Computed values

Within HSE06, changed by as much as spin-orbit coupling changes PBE's, Rb₂AgC₂N₂ (P-1) (gap: HSE06, wavelength: 589, thickness: 500) is found to have a calculated fundamental gap including spin–orbit effects of 3.31 eV. Pb₁₁Ba₅F₃₂ (I4/mmm) was studied in PBE0, where its calculated fundamental gap including spin–orbit effects equals 6.09 eV, its density equals 6.77 g/cm³ and its energy relative to the most stable decomposition products equals 4 meV per atom. NaI₇O₁₈ (P3) was studied in HSE06, where its calculated fundamental gap including spin–orbit effects equals 3.90 eV. Within r2SCAN's bands with HSE06's correction to the gap (with spin-orbit coupling), antiperovskite Sr3SbN (Pm-3m) (temperature: 300, carriers: holes, doping: 19) is found to have a calculated fundamental gap including spin–orbit effects of 0.92 eV. Experiment gives it a band gap of 1.15 eV (powder, diffuse reflectance). Within G₀W₀@r2SCAN (with r2SCAN's spin-orbit coupling added), LaAsS (Pnma) (gap: G0W0, wavelength: 1000, thickness: 500) is found to have a calculated fundamental gap including spin–orbit effects of 0.84 eV and a calculated band gap indirectness with SOC (E_dir − E_g) of 0.00 eV. Within HSE06, Ta₈CdSr₃O₂₄ (P-31m) is found to have a calculated fundamental gap including spin–orbit effects of 5.56 eV, a density of 7.24 g/cm³ and an energy relative to the most stable decomposition products of 17 meV per atom. TlSe-type InTlS₂ (I4/mcm) (gap: HSE06, wavelength: 589, thickness: 500) was studied in HSE06, changed by as much as spin-orbit coupling changes PBE's, where its calculated fundamental gap including spin–orbit effects equals 1.28 eV. As measured, InTlS2 (monoclinic layered, C2/c) has a band gap of 2.23 eV (300 K, optical measurements). Within HSE06, changed by as much as spin-orbit coupling changes PBE's, Mg2ZrI6 (P3m1) (gap: HSE06, wavelength: 589, thickness: 500) is found to have a calculated fundamental gap including spin–orbit effects of 1.12 eV. Within HSE06, changed by as much as spin-orbit coupling changes PBE's, In₂BeAt₄ (P2₁) (gap: HSE06, wavelength: 589, thickness: 500) is found to have a calculated fundamental gap including spin–orbit effects of 1.93 eV. Within HSE06, changed by as much as spin-orbit coupling changes PBE's, chalcopyrite AlAgTe₂ (gap: HSE06, wavelength: 589, thickness: 500) is found to have a calculated fundamental gap including spin–orbit effects of 1.95 eV. As measured, AlAgTe2 (I-42d) has a band gap of 2.27 eV. Within HSE06, Hf11Ge5O32 (P-4) is found to have a calculated fundamental gap including spin–orbit effects of 6.06 eV, a density of 9.17 g/cm³ and an energy relative to the most stable decomposition products of 19 meV per atom. Within HSEsol, NbTaCu₆Te₈ (P-4m2) is found to have a calculated fundamental gap including spin–orbit effects of 1.50 eV, a density of 6.70 g/cm³ and an energy relative to the most stable decomposition products of 0 meV per atom.